Formula & Symmetry & System & Theory & Remark & Result & observed \\
\hline
YRhF₆ & #148 & V_F×, 32-atom host supercell & PBEsol+DMFT & - & largest lasting magnetic moment of any d shell in the paramagnetic regime 0.938 μ_B; maximum equal-time d-shell moment 1.105 μ_B & - \\
Sb₆S₂Te₇ & #12 & (110) surface, 8.2 Å slab & GAM & - & computed band gap 0.6 eV & - \\
PtAu₅ & #65 & - & GGA-PBEsol & - & V/N 17 A^3/atom & - \\
Ca₃AuAl₃Ge₂ & #157 & Pb_Al, substitution level 1/9 & HSE & - & electronic density of states near the Fermi level (within about 0.4 eV) 0.178 states/eV per atom & - \\
Pt₂NiAl₃ & #115 & Ga_Pt, substitution level 1/8 & r²SCAN+rVV10 & - & electronic density of states near the Fermi level (within about 0.4 eV) 0.505 states/eV per atom & - \\
Ag₄TiSe₄ & #82 & - & vdW-DF3-opt2 & - & computed widest gap in the density of states around E_F 0.986 eV; computed energy gap between occupied and unoccupied states 0.986 eV & - \\
2H-WTe2 & P63/mmc & Ru substituting for W, 12.5% Ru & evGW0@r²SCAN & - & computed widest gap in the density of states around E_F 0.602 eV; computed energy gap between occupied and unoccupied states 0.602 eV & WTe2 (6-layer polytype, Pmn21): band gap = 0.03 eV (film, doped, 2 layers, 10 K, ARPES) \\
Si₂GeSn & #1 & - & BEEF-vdW & - & computed energy gap between occupied and unoccupied states 0.035 eV & - \\
β-FeSi₂ & - & - & LDA & doubtful: it includes the strain energy of another functional's geometry & formation enthalpy -0.6 eV/atom & formation enthalpy = -0.28 eV/atom (β-lebeauite, 298 K) \\
U₄SbPN₄ & #65 & - & GGA-PBEsol & - & magnetic moment 0.6 μB per atom & - \\
CrMn₂Ni & #225 & vanadium incorporated on the chromium sublattice, substitution level 1/8 & PBEsol+DMFT & - & largest lasting magnetic moment of any d shell in the paramagnetic regime 1.868 μ_B; maximum equal-time d-shell moment 2.671 μ_B & - \\
YScIrZn & #216 & (110) surface, 7.1 Å slab & PET-OMAD-S (machine-learned potential) & - & surface energy γ 1.2 J/m2 & - \\